Calculated properties

formula & space group & method & K_0 [GPa] & expt. \\
\hline
Cu5Te4 & P4mm & DFT-r2SCAN & 47 & - \\
tetragonal BeGeS2Cl2 & I-42d, tetragonal & DFT-r2SCAN & 11 & - \\
orthorhombic Hf2GaSbO8 & Immm, orthorhombic & DFT-r2SCAN & 219 & - \\
tetragonal Ta2Ti2SrBa2NaO12 & P-4m2, tetragonal & DFT-r2SCAN & 187 & - \\
orthorhombic WRe8C (tungsten rhenium carbide) & Pmn21, orthorhombic & DFT-r2SCAN & 384 & - \\
Ba2AuAs & Cmcm & r2SCAN+rVV10 & 31 & - \\
hexagonal Ni3ZnN (nickel zinc nitride) & P63/mmc, hexagonal & DFT-r2SCAN & 193 & - \\
orthorhombic Na2CdBr4 (sodium cadmium bromide) & Pbam, orthorhombic & r2SCAN+rVV10 & 26 & - \\
rhombohedral tetratin triphosphide & R-3m, rhombohedral & DFT-PBEsol & 61 & - \\
trigonal CuBe4CoO6 (copper beryllium cobalt oxide) & P-3m1, trigonal & r2SCAN+U & 216 & - \\
orthorhombic Ta2VO6 (tantalum vanadium oxide) & Pbcn, orthorhombic & r2SCAN+U & 163 & - \\
tetragonal La438 & I4/mmm, tetragonal & r2SCAN+U & 142 & bulk modulus = 134 GPa (synchrotron powder XRD in a diamond anvil cell) \\
KTl2La3Se6 & P-3m1 & DFT-r2SCAN & 37 & - \\
rhombohedral Ra7ThB6O18 & R-3, rhombohedral & DFT-r2SCAN & 43 & - \\
rhombohedral chromium diboride & R-3m, rhombohedral & DFT-PBEsol & 300 & CrB2 (P6/mmm): bulk modulus = 240.2 GPa (single crystal, 300 K, rectangular parallelepiped resonance) \\
orthorhombic K2Co2O5 (potassium cobalt oxide) & Cmce, orthorhombic & r2SCAN+U+rVV10 & 43 & - \\